Simulation summary

[HSE12] Pt₅Rh (100) [Cmmm, #65], 3.9 Å thick film (remark: doubtful: it includes the strain energy of another functional's geometry): surface energy = 2.14 J/m²
[HSE06] CsNaPH [P3m1], (11-20) surface, 10.2 Å film: surface energy = 0.30 J/m²
[LDA] B1 AlAs: volume = 17.8 Å³ per atom [observed: AlAs (F-43m): volume = 22.67 Å³/atom (diffraction)]
[r²SCAN] MoFr₂Cl₆ [Fm3̄m, #225], neutral Cl vacancy (V_Cl), supercell size: 36 atoms (remark: doubtful: the cells may differ in a second way, such as a distortion that only some of them made, so their differences needn't come from the stated change): density of states within about 0.4 eV of the Fermi level = 0.328 states/eV per atom
[PET-OMAD-S (machine-learned potential)] Ti2Au2C [R-3m], (10-11) surface, 10.5 Å film: surface energy = 1.73 J/m²
[HSE12s] PtRh₂Ir (112̄0) [R3̄m, #166], 6.8 Å thick film (remark: doubtful: it includes the strain energy of another functional's geometry): surface energy = 2.56 J/m²
[WC] CaScAu4 [P4/mmm] (remark: doubtful: it includes the strain energy of another functional's geometry): energy of formation = -0.73 eV per atom
[HSE06] ZnMn₂O₆ [P3̄1m, #162], neutral Mn vacancy (V_Mn), supercell size: 27 atoms: density of states within about 0.4 eV of the Fermi level = 0.108 states/eV per atom, spin polarisation near the Fermi level = 99.99 %, net spin moment of the cell = 5 μB, largest spin moment on one atom = 2.664 μB
[r²SCAN] Al₂GaAs₃ (101̄0) [P6₃mc, #186], 3.5 Å thick film: electron affinity = 3.24 eV
[GW (G0W0 from PBEsol)] HgK₂GeSe₄ (100) [I4̄2m, #121], 4.0 Å thick film: calculated band gap = 4.08 eV
[r²SCAN] Cs2PtH4 [P42/mnm], neutral Pt interstitial, 28-atom cell: calculated widest gap near the Fermi level = 2.435 eV, calculated gap between filled and empty levels = 2.435 eV
[r2SCAN+rVV10] CaTi2O4 [Cmcm], P substituting for Ti, 25% P: density of states within about 0.4 eV of the Fermi level = 0.245 states/eV per atom
[rMS-RPBEl] Ti₂STe₃ [Pm, #6], two-dimensional crystal, 2-layer stack (remark: doubtful): work function = 4.80 eV
[LDA] AlK₂F₆, thin film exposing the (101̄0) face, ~10 Å thick, indexed on the ordered crystal's axes: work function = 7.88 eV
[LDA] RbO₂F₂ [C2/m, #12] (remark: doubtful: it includes the strain energy of another functional's geometry): energy of formation = -1.20 eV per atom
[HSE06] AlB2-type HfB2 [P6/mmm]: calculated band gap = 0.00 eV [observed: band gap = 0 eV (a metal, no gap)]
[HSE06] Al₄Y₅La [P4/mmm, #123] (remark: doubtful: it includes the strain energy of another functional's geometry): energy of formation = -0.40 eV per atom
[HSE06] Al₃Ca₄Si [Pmm2, #25]: density of states within about 0.4 eV of the Fermi level = 0.407 states/eV per atom
[r²SCAN] GaAuCa (001) [C2/m, #12], 10.7 Å thick film: density of states within about 0.2 eV of the Fermi level = 0.376 states/eV per atom
[PBEsol] alpha-ThCl₄ (110), 9.1 Å thick film: calculated band gap = 3.98 eV
[BEEF-vdW] In₂Pt₄YCa (112̄0) [P6̄m2, #187], 11.3 Å thick film (remark: doubtful): density of states within about 0.2 eV of the Fermi level = 0.395 states/eV per atom
[PET-OMat-S (machine-learned potential)] Sn₆Cu₃AuCo₂ [P312, #149]: volume = 19.2 Å³ per atom
[r²SCAN] SnCoHf [P6̄2c, #190], neutral Sn antisite on the Co site (Sn_Co) (10-fold site), supercell size: 36 atoms: density of states within about 0.4 eV of the Fermi level = 0.373 states/eV per atom
[PBEsol] Zn₈Zr₃Hf [P3m1, #156], neutral Zr antisite on the Zn site (Zr_Zn) (site 1 of 4), supercell size: 36 atoms: density of states within about 0.4 eV of the Fermi level = 0.881 states/eV per atom